| crystal | symmetry | case | experiment | theory | remark | result |
|---|---|---|---|---|---|---|
| Ta2SnO6 | C2/c | -4.5% biaxial strain in the (010) plane | - | AM05 | - | calculated band gap Eg 1.90 eV |
| CaIn2 | P63/mmc | +4.5% biaxial strain in the (11-20) plane | - | LAK | - | density of states within about 0.2 eV of the Fermi energy 0.142 states/eV per atom |
| Nb6Mo5Ni | Immm | - | - | SevenNet-0 (machine-learned potential) | - | formation enthalpy -0.20 eV atom⁻¹ |
| Pd6Se | R-3m | -2% uniaxial strain along [1-100] | - | GFN1-xTB (tight binding) | - | E_strain 0.701 meV per atom; uniaxial stress σ (positive in tension) -0.629 GPa |
| CsKCa2As2 | P4mm, tetragonal | - | - | PBEsol | - | formation enthalpy -0.85 eV atom⁻¹ |
| TaPt7 | Fm-3m | - | - | PET-MAD-S 1.6 (machine-learned potential) | - | K0 237 GPa |
| Rb2SiH6 | Fm-3m | -3% biaxial strain in the (111) plane, other dimensions held | - | r2SCAN | doubtful: two programs disagree under PBEsol | harmonic average of the effective mass of holes over crystal directions 1.359 mₑ |
| CO | Pnma, orthorhombic | at 1 gigapascals | - | rev-vdW-DF2 | doubtful | harmonic average of the effective mass of holes over crystal directions 4.075 mₑ |
| Pt5PdS12 | C2/m | +0.8% uniaxial strain along [100] | - | r2SCAN+D3(BJ) | - | E_strain 0.584 meV per atom; uniaxial stress σ (positive in tension) 1.262 GPa |
| In8Sn3 | C2/m, monoclinic | - | - | PBEsol | - | atomic volume 25.5 Å^3/atom |
| Ti4RhCo3 | P4/mmm, tetragonal | - | - | MACE-MPA-0 (machine-learned potential) | - | lowest zone-center optical phonon frequency (negative if imaginary) 61.33 cm⁻¹ |
| CoAu2NiIn | P3m1, trigonal | - | - | PBEsol | - | atomic volume 16.7 Å^3/atom |
| γ-nitrogen (N) | - | - | N2 (Pa-3): optical gap 8.5 eV (film, 6 K, VUV absorption) | HSE06+D3(BJ) | - | calculated band gap Eg 8.77 eV |
| MoZn4Cd2 | I4/mmm | - | - | MACE-MPA-0 (machine-learned potential) | - | lowest zone-center optical phonon frequency (negative if imaginary) 44.83 cm⁻¹ |
| CrRu5 | Cmmm, orthorhombic | - | - | MACE-MPA-0 (machine-learned potential) | without LO-TO splitting | highest-frequency Γ mode without LO–TO splitting 207 cm⁻¹ |
| TaCoNiGa | F-43m, cubic | keeping the TaCoNiAl lattice | - | BLYP | - | density of states within about 0.2 eV of the Fermi energy 1.005 states/eV per atom; mean carrier speed at the Fermi energy 2.213 10⁵ m/s; DOS spin polarization near EF -15.86 %; largest atomic spin magnetic moment 0.350 Bohr magnetons |
| Hf2ZrV3N6 | P-62m | - | - | LDA | - | formation enthalpy -1.56 eV atom⁻¹ |
| K3MoSe4 | I-43m | on the lattice of K3MoS4 | - | PBEsol | - | density of states within about 0.2 eV of the Fermi energy 0.540 states/eV per atom; DOS spin polarization near EF 48.39 %; largest atomic spin magnetic moment 0.508 Bohr magnetons |
| chalcopyrite MgSnSb2 | - | - | - | PBEsol | - | lowest zone-center optical phonon frequency (negative if imaginary) 35.81 cm⁻¹ |
| Li2MgSiS2Te2 | C2, monoclinic | - | - | WC | - | electron effective mass 0.26 mₑ |
| CaV2O5 | Pmmn, orthorhombic | - | - | HSE06 | not the ground state | largest atomic spin magnetic moment 1.010 Bohr magnetons |
| C4H10N2O4 | P212121, orthorhombic | at 2 gigapascals | C4H10N2O4 (P212121) at ambient pressure: optical gap 5.1 eV (single crystal, UV-vis absorbance and diffuse reflectance edge) | DD-r2SCANH | - | calculated band gap Eg 8.96 eV |
| rocksalt GeTe | - | - | volume 27.16 Å³/atom (diffraction) | r2SCAN+rVV10 | - | atomic volume 26.2 Å^3/atom |
| WMo2O8 | P-3m1, trigonal | - | - | HSE06 | - | calculated band gap Eg 0.00 eV |
| Cu3VSe2Te2 | R3m, rhombohedral | - | - | HSE06 | - | E − E(Cmm2 ordering) 4.101 meV per atom |
| MgCd5O6 | P31m, trigonal | - | - | r2SCAN | - | atomic volume 15.6 Å^3/atom |
| L10 MnRh | - | keeping the VRh lattice | - | r2SCAN | - | net magnetization 2.01 μB/atom |
| Ti2InN MAX phase | - | - | - | r2SCAN | doubtful: it includes the strain energy of another functional's geometry | formation enthalpy -1.20 eV atom⁻¹ |
| Cd2Hg4S3Se3 | P3m1, trigonal | +2.4% (0001) biaxial strain | - | r2SCAN | - | atomic volume 28.4 Å^3/atom |
| SrPdSb2O6 | R3, rhombohedral | - | - | PBEsol | doubtful | harmonic average of the effective mass of holes over crystal directions 5.487 mₑ |
| Ru2BiO6 | P-31m, trigonal | - | - | r2SCAN | - | 589 nm reflectivity 15.75 %; optical constant n at 589 nm 2.113; optical extinction coefficient at a wavelength of 589 nm 0.585; optical constant n at 193 nm 2.197; optical extinction coefficient at a wavelength of 193 nm 1.742 |
| ZrHf2PtS8 | P3m1, trigonal | - | - | r2SCAN+rVV10 | - | formation enthalpy -1.53 eV atom⁻¹ |